Calculated properties

Calculations on CdS8Zn7 (No. 156) (+5.4% shear deformation between [0001] and [1-100]) with r2SCAN meta-GGA (remark: without LO-TO splitting) yield a highest-frequency Γ mode without LO–TO splitting of 347 cm⁻¹.
Calculations on Ca2PdHgO4 (P4/mmm) with SevenNet-0 (machine-learned potential) (remark: without LO-TO splitting) yield a highest-frequency Γ mode without LO–TO splitting of 778 cm⁻¹.
With DFT (PBEsol), we obtain for Cu7InO4 (No. 12) (remark: without LO-TO splitting) a highest-frequency Γ mode without LO–TO splitting of 655 cm⁻¹.
Calculations on BiSbSeTe2 (No. 160) ((0001) plane strained biaxially by +2.4%) with PBE+D3(BJ) (remark: without LO-TO splitting) yield a highest-frequency Γ mode without LO–TO splitting of 162 cm⁻¹.
Calculations on BiCa3N (No. 221) (lattice parameters set to Sr3NBi values) with DFT (PBEsol) (remark: without LO-TO splitting) yield a highest-frequency Γ mode without LO–TO splitting of 242 cm⁻¹.
Calculations on GaIn3Se3Te (No. 156) with PET-OMat-S+D3(BJ) (machine-learned potential) (remark: without LO-TO splitting) yield a highest-frequency Γ mode without LO–TO splitting of 247 cm⁻¹.
Calculations on K2O3Te (No. 147) with DFT (PBEsol) (remark: without LO-TO splitting) yield a highest-frequency Γ mode without LO–TO splitting of 745 cm⁻¹.
With PET-OMat-S (machine-learned potential), we obtain for K2Pb2Se5 (No. 15) (remark: without LO-TO splitting) a highest-frequency Γ mode without LO–TO splitting of 213 cm⁻¹.
With DFT (PBEsol), we obtain for NaNbS2 (No. 194) (remark: without LO-TO splitting) a highest-frequency Γ mode without LO–TO splitting of 420 cm⁻¹.
Calculations on N2NbTa (No. 187) with PET-OMAD-S (machine-learned potential) (remark: without LO-TO splitting) yield a highest-frequency Γ mode without LO–TO splitting of 594 cm⁻¹.
With DFT (PBEsol), we obtain for Pb2SSe (No. 156) (remark: without LO-TO splitting) a highest-frequency Γ mode without LO–TO splitting of 158 cm⁻¹.
With r2SCAN+rVV10, we obtain for AsBrMo (No. 160) (external pressure of 2 GPa) (remark: without LO-TO splitting) a highest-frequency Γ mode without LO–TO splitting of 319 cm⁻¹.
Calculations on MgO3Zn2 (No. 156) with PET-MAD-S 1.6 (machine-learned potential) (remark: without LO-TO splitting) yield a highest-frequency Γ mode without LO–TO splitting of 602 cm⁻¹.
With MACE-MPA-0+D3(BJ) (machine-learned potential), we obtain for CuAu-ordered AlGaN2 ((001) plane strained biaxially by -1%) (remark: without LO-TO splitting) a highest-frequency Γ mode without LO–TO splitting of 726 cm⁻¹.
With PET-OMAD-S (machine-learned potential), we obtain for ClH2In (No. 191) (remark: without LO-TO splitting) a highest-frequency Γ mode without LO–TO splitting of 825 cm⁻¹.
Calculations on CuPt-ordered Ga2PAs (R3m) with PET-OMat-S (machine-learned potential) (remark: without LO-TO splitting) yield a highest-frequency Γ mode without LO–TO splitting of 338 cm⁻¹.
With LAK, we obtain for wurtzite AsB (remark: without LO-TO splitting) a highest-frequency Γ mode without LO–TO splitting of 708 cm⁻¹. Experiment gives AsB (zinc blende, F-43m) a highest zone-centre phonon of 698 cm⁻¹ (single crystal, 294 K, Raman spectroscopy).
Calculations on BiTe (No. 225) ((110) plane strained biaxially by +1.5%) with DFT-LDA (remark: without LO-TO splitting) yield a highest-frequency Γ mode without LO–TO splitting of 108 cm⁻¹. When BiTe (P-3m1) is measured, the highest zone-centre phonon is 128 cm⁻¹ (film, Raman at room temperature).
Calculations on beta-N4Si3 (external pressure of 16 GPa) with non-SCC DFTB (tight binding) (remark: without LO-TO splitting) yield a highest-frequency Γ mode without LO–TO splitting of 1273 cm⁻¹. Experiment gives N4Si3 (beta, P63/m) at ambient pressure a highest zone-centre phonon of 1045 cm⁻¹ (ceramic, 300 K, micro-Raman).
With DFT (PBE), we obtain for Li2NiHfS4 (P2/m) (remark: without LO-TO splitting) a highest-frequency Γ mode without LO–TO splitting of 398 cm⁻¹.
Calculations on NiAs-type BiNi (No. 194) (uniaxially strained by +1% along [0001]) with r2SCAN meta-GGA (remark: without LO-TO splitting) yield a highest-frequency Γ mode without LO–TO splitting of 201 cm⁻¹.
With PET-OMAD-S (machine-learned potential), we obtain for a two-dimensional structure of HfSeTe (remark: without LO-TO splitting) a highest-frequency Γ mode without LO–TO splitting of 208 cm⁻¹.
Calculations on CsCl-type AlRu (lattice parameters set to TiRu values) with PET-OMat-S (machine-learned potential) (remark: without LO-TO splitting) yield a highest-frequency Γ mode without LO–TO splitting of 259 cm⁻¹.
With PET-OMAD-S (machine-learned potential), we obtain for Ga2Pt3Zn3 (No. 25) (remark: without LO-TO splitting) a highest-frequency Γ mode without LO–TO splitting of 229 cm⁻¹.